Compound; Space group; Theory; Remark; Eg (HSE06) [eV]; lab value
tetragonal NaCoN; P4₂/mmc, No. 131; HSE06; -; 1.90; -
triclinic LaCoO₃; P1̄, No. 2; HSE06; -; 2.35; LaCoO3 (perovskite, R-3c): band gap 0.8 eV (approximate value)
FeS2O6F2; C2; HSE06; -; 4.14; -
monoclinic Sr₂AlOsO₆; C2, No. 5; HSE06; -; 2.33; -
monoclinic LiNiO₂; C2/m, No. 12; HSE06; -; 2.16; LiNiO2 (R-3m): band gap 0.4 eV (powder)
monoclinic Na₂RuNbO₆; P2₁/c, No. 14; HSE06; -; 1.18; -
La2CuFeO6; R-3; HSE06; -; 1.18; -
rhombohedral Ba₂Fe₄Cr₂O₁₁; R3, No. 146; HSE06; -; 3.39; -
triclinic Li₁₃Co₆RuO₂₀; P1, No. 1; HSE06; -; 2.43; -
MnUTiO6; P312; HSE06; -; 1.65; -
trigonal Fe₄Mo₂O₁₃; P312, No. 149; HSE06; -; 1.53; -
rhombohedral Ni₂CoTeO₆; R3, No. 146; HSE06; -; 2.66; -
rhombohedral CsOsO₃F₃; R3, No. 146; HSE06; -; 4.21; -
rhombohedral Mn₂CrTaO₆; R3, No. 146; HSE06; -; 3.85; -
monoclinic Tl₂HgF₈; Cm, No. 8; HSE06; -; 3.18; -
monoclinic Na₂WTcO₆; P2₁/c, No. 14; HSE06; -; 1.18; -
corundum-type Ti₂O₃; R3̄c, No. 167; HSE06; -; 0.41; band gap 0.1 eV
cubic MnNpF₆; Fm3̄m, No. 225; HSE06; -; 3.64; -
Ac2CuFeO6; R-3; HSE06; -; 1.12; -
monoclinic Rb₅AuBi₂; C2/m, No. 12; HSE06; -; 0.60; -
monoclinic RuVO₅; C2/c, No. 15; HSE06; -; 1.69; -
tetragonal Na₂PrMn₂As₃; I4/mmm, No. 139; HSE06; 4f levels left out; 0.16; -
orthorhombic Cu₂WO₄; Fmm2, No. 42; HSE06; -; 1.05; Cu2WO4 (P1): band gap 1.97 eV (powder, diffuse reflectance)
monoclinic GdNbH₈; C2/c, No. 15; HSE06; -; 0.35; -
orthorhombic LiCr₁₅O₁₆; Pmmm, No. 47; HSE06; -; 1.40; -
tetragonal Tl₂Mn₃Se₄; P4₂/mcm, No. 132; HSE06; -; 2.44; -
KNaCoN; Pmmm; HSE06; -; 1.39; -
tetragonal EuBeF₄; I4₁/a, No. 88; HSE06; -; 3.88; -
hexagonal Sr₂I₃; P6₃mc, No. 186; HSE06; -; 1.14; -
orthorhombic CuHS; P2₁2₁2₁, No. 19; HSE06; -; 3.01; -
BeMnF4; I41/amd; HSE06; -; 6.76; -
double perovskite Sr₂CuIrO₆; -; HSE06; -; 1.77; -